Calculated properties

GGA-PBEsol predicts that LiNbO3-type MgTiO3 [R3c] has a volume of 10.2 Å³ per atom. When MgTiO3 (R-3) is measured, the volume is 10.25 Å³/atom (diffraction).

MACE-MPA-0+D3(BJ) (machine-learned potential) predicts that GaAlN2 [Cm] (-0.5% uniaxial strain along [010]) has a volume of 10.9 Å³ per atom.

PET-OMAD-S (machine-learned potential) predicts that cubic LiPd₂Zn [Fm3̄m] has a volume of 13.2 Å³ per atom.

SevenNet-l3i5 (machine-learned potential) predicts that rhombohedral Ca₂SiCO₆ [R32] (ε_biax = +1.2% in the (0001) plane) has a volume of 13.7 Å³ per atom.

revPBE gives ZrGeO4 [P-4m2] a volume of 11.2 Å³ per atom. Experiment gives ZrGeO4 (I41/a) a volume of 10.41 Å³/atom (diffraction).

PBE+D3(BJ) gives hexagonal TiSSe [P6̄m2] a volume of 19.6 Å³ per atom.

GGA-PBE predicts that monoclinic FeCo₂Pt [Cm] has a volume of 12.5 Å³ per atom.

PET-MAD-S 1.6 (machine-learned potential) predicts that δ3-MoN (ε_biax = -1.2% in the (0001) plane) has a volume of 9.9 Å³ per atom. As measured, unstrained MoN (P63mc) has a volume of 10.01 Å³/atom (diffraction).